At the DFT-PBEsol level, AlCo2NiPt2 [P4mm] shows a V/N of 12 Å^3/atom.
At the DFT (r2SCAN) level, RhRu5 [Cm] shows a V/N of 14 Å^3/atom.
At the DFT-PBEsol level, F6PbPd [R-3m] shows a V/N of 13 Å^3/atom.
At the SevenNet-l3i5 (machine-learned potential) level, TiPt6Ga [P4/mmm] shows a V/N of 15 Å^3/atom.
According to SevenNet-0 (machine-learned potential), HfMgSc2 [R-3m] has a V/N of 24 Å^3/atom.
At the PET-OMAD-S+D3(BJ) (machine-learned potential) level, BeSeTe2Zn2 [Cm] shows a V/N of 23 Å^3/atom.
According to PET-OMat-S (machine-learned potential), BaSb [P-1] has a V/N of 41 Å^3/atom.
According to DFT (r2SCAN), C4Hf4NZr4 [C2/m] has a V/N of 15 Å^3/atom.
At the DFT (r2SCAN) level, FeMn5 [P1] shows a V/N of 10 Å^3/atom.
According to MACE-MPA-0 (machine-learned potential), RhSbO4 [I41md] has a V/N of 12 Å^3/atom.
At the DFT (r2SCAN) level, CsF6Tc [R-3m] shows a V/N of 18 Å^3/atom.
According to EAM (force field), Au7Pd4 [P-1] has a V/N of 16 Å^3/atom.
At the DFT (r2SCAN) level, BeSb2Sn [I-42d] shows a V/N of 28 Å^3/atom.
At the DFT (r2SCAN) level, Mg2Pd9Ta [P4/mmm] shows a V/N of 15 Å^3/atom.
According to r2SCAN+D3(BJ), Hg2O4Te [P2/c] has a V/N of 19 Å^3/atom.
According to hybrid DFT (HSE06), S3Y2 [Pnma] has a V/N of 21 Å^3/atom. Measurements on S3Y2 (P21/m) find a volume of 23.57 Å³/atom (293 K, diffraction).
At the PET-OMat-S (machine-learned potential) level, AuFe2Pd3 [P4/mmm] shows a V/N of 15 Å^3/atom.
At the DFT (r2SCAN) level, CdHg5Mg4Te10 [C2] shows a V/N of 35 Å^3/atom.
At the DFT (r2SCAN) level, NiAs-type NbS [P63/mmc] shows a V/N of 16 Å^3/atom. As measured, NbS (P63/mmc) has a volume of 15.42 Å³/atom (diffraction).
At the DFT-PBEsol level, Cd3MgSSeTe2 [Cm] shows a V/N of 30 Å^3/atom.
According to DFT (r2SCAN), Hg2O3Zn [Cmc21] has a V/N of 15 Å^3/atom.
According to SCAN, Fe6SiSn2 [P-62m] has a V/N of 14 Å^3/atom.
At the DFT-PBEsol level, Se2SnSr [Cm] shows a V/N of 28 Å^3/atom.
At the DFT (r2SCAN) level, CuNi4Se8 [F-43m] shows a V/N of 19 Å^3/atom.
According to r2SCAN+SOC, Ti3MoRu2 [P4/mmm] has a V/N of 15 Å^3/atom.
At the DFT (r2SCAN) level, Bi3CN2Sc9 [P-3m1] shows a V/N of 18 Å^3/atom.
At the DFT-PBEsol level, 3R-AgInO2 shows a V/N of 15 Å^3/atom. Experimentally, it has a volume of 14.63 Å³/atom (diffraction).
At the SevenNet-0 (machine-learned potential) level, Cd2Sn2PAs3 [C2] shows a V/N of 29 Å^3/atom.
At the MACE-MPA-0 (machine-learned potential) level, Ag2Ca3Zn [P4/mmm] shows a V/N of 26 Å^3/atom.
According to HISS, L12 AuAg3 [Pm-3m] has a V/N of 18 Å^3/atom.
At the DFT-PBEsol level, AsOYZn [R-3m] shows a V/N of 17 Å^3/atom.
At the SOGGA level, NpRh3 [R-3m] (remark: doubtful: the cell isn't fully relaxed) shows a V/N of 15 Å^3/atom. Measurements on NpRh3 (Pm-3m) find a volume of 16.41 Å³/atom (diffraction).